Simulation summary

DFT (r2SCAN) gives Ba2P2TeO9 (No. 2) a magnetic moment of 0.00 μB/atom.
an independent-particle absorption spectrum (r2SCAN+rVV10, shifted to HSE06's gap) predicts that KAgBeF4 (potassium silver beryllium fluoride) (No. 82) has an electronic permittivity by independent particles of 2.15, a Abbe number of 78.6, a spread of the onset of absorption between polarisations of 0.41 eV and a theoretical height of the onset of absorption above the band gap of 0.99 eV.
DFT (r2SCAN) gives Mg2CdP2 (magnesium cadmium phosphide) (No. 164) an electron effective mass of 0.31 m_e.
DFT (r2SCAN) gives BeUO4 (beryllium uranium oxide) (No. 141) a magnetic moment of 0.00 μB/atom.
DFT (r2SCAN) gives Zr2TaCN2 (No. 160) a formation energy of -1.34 eV/atom.
PBEsol, at 300 K with vibrations predicts that Tm3ScNi8Sn4 intermetallic (No. 221) has a volume at 300 K with vibrations by PBEsol of 15.81 Å³ per atom.
DD-RSH-CAM with spin-orbit coupling predicts that tetragonal CsPb2Cl5 (I4/mcm) has a theoretical band gap of 5.19 eV. In the lab, CsPb2Cl5 (I4/mcm) shows an optical gap of 4.46 eV (powder, diffuse reflectance onset).
DFT (r2SCAN) gives CaEr2Hg6 intermetallic (No. 166) a volume of 23.7 Å³/atom.
DFT (r2SCAN) predicts that Cs3Cd4As4 (cesium cadmium arsenide) (No. 25) has a theoretical band gap of 0.00 eV.
r2SCAN+rVV10 gives PbSnTe4 (lead tin telluride) (No. 156) a magnetic moment of 0.00 μB/atom.
a constant relaxation time in r2SCAN with spin-orbit coupling predicts that NaGeAs (No. 160) (temperature: 300, doping: 20) has a Seebeck coefficient with 10²⁰ electrons per cm³ at 300 K from the bands alone of -122 μV/K and a Seebeck coefficient with 10²⁰ holes per cm³ at 300 K from the bands alone of 146 μV/K.
DFT (r2SCAN) gives Mg4ScPS4 (No. 6) a volume of 18.0 Å³/atom.
DFT (r2SCAN) gives Nowotny–Juza LiZnP an electronic permittivity by r2SCAN of 8.81.
r2SCAN with spin-orbit coupling gives LiAgBi intermetallic (No. 187) a mean spin splitting at the Fermi level in r2SCAN of 130 meV.
DFT (r2SCAN) gives Rb2W4O13 (P1) a largest coupling of a longitudinal thickness vibration of 0.9 %, a largest longitudinal piezoelectric strain coefficient of 5.4 pC/N, a largest longitudinal piezoelectric stress coefficient of 0.63 C/m², a largest transverse coefficient e31,f of a clamped film of 0.64 C/m², a largest longitudinal piezoelectric voltage coefficient of 18.9 mV m/N and a largest harvesting figure e31,f²/ε of 1.2 GPa.
DFT (r2SCAN) predicts that Rb2ScNpO6 (Fm-3m) (remark: without LO-TO splitting) has a highest zone-center phonon of 758 cm-1.
r2SCAN, from the optical spectrum gives AcSbTe (No. 139) a plasma energy of the free electrons of 4.58 eV.
DFT-PBEsol gives La2Cd3Sn intermetallic (No. 156) a phonon-limited resistivity at 300 K along the best direction of 41.67 μΩ cm, a ratio of the highest to the lowest resistivity by direction of 2.82, a phonon-limited resistivity at 77 K by Ziman's formula of 10.98 μΩ cm, a rise of the phonon-limited resistivity with temperature at 300 K of 0.34 % per K, a Drude lifetime of the electrons at 300 K of 39.4 fs and a plasma energy in PBEsol of 1.53 eV.
DFT (r2SCAN) gives ScSI (No. 59) an electron mass in the lightest direction of 1.29 mₑ, an electron mass in the heaviest direction of 5.28 mₑ, a density-of-states mass of the electrons of 6.61 mₑ, an electrons' distance to the next band at their edge of 0.02 eV, an electrons' least distance to the next band, among the states near their edge of 0.00 eV and a hole mass in the lightest direction of 0.22 mₑ.
r2SCAN+rVV10 gives InSb2S4Cl (No. 12) a density-of-states mass of the electrons of 1.00 mₑ, an electron mass in the lightest direction of 0.19 mₑ, an electron mass in the heaviest direction of 2.18 mₑ, an electrons' distance to the next band at their edge of 0.29 eV, a density-of-states mass of the holes of 2.04 mₑ and a hole mass in the lightest direction of 0.94 mₑ.
HSE06+D3 predicts that Sb2O2ClF (No. 8) has a volume of 19.5 Å³/atom.
r2SCAN, from the optical spectrum gives Pd5HgIn4 intermetallic (No. 123) a plasma energy of the free electrons of 6.99 eV.
r2SCAN+rVV10 predicts that Ba4CdSn6 intermetallic (No. 187) has a density of 5.73 g/cm³, an energy above competing phases of 40 meV/atom, a cohesive energy of 3.52 eV/atom and a states at Fermi level of 0.39 per eV per atom.
DFT (r2SCAN) predicts that LiNb2O5 (lithium niobium oxide) (No. 63) has a density of 4.52 g/cm³, an energy above competing phases of 50 meV/atom, a cohesive energy of 6.33 eV/atom and a states at Fermi level of 0.14 per eV per atom.